ScAgO3 (P63cm) by DFT-LDA => atomic volume 11.9 Å3/atom
cubic HfO2 (#225) by SevenNet-0+D3(BJ) (machine-learned potential) => atomic volume 10.7 Å3/atom; vs experiment: volume = 11.15 Å³/atom (diffraction)
NbWS2Te2 (P-6m2) by r2SCAN+rVV10 => atomic volume 22.0 Å3/atom
ordered In1.5Ga0.5O3 (#146) by PET-OMAD-S (machine-learned potential) => atomic volume 11.9 Å3/atom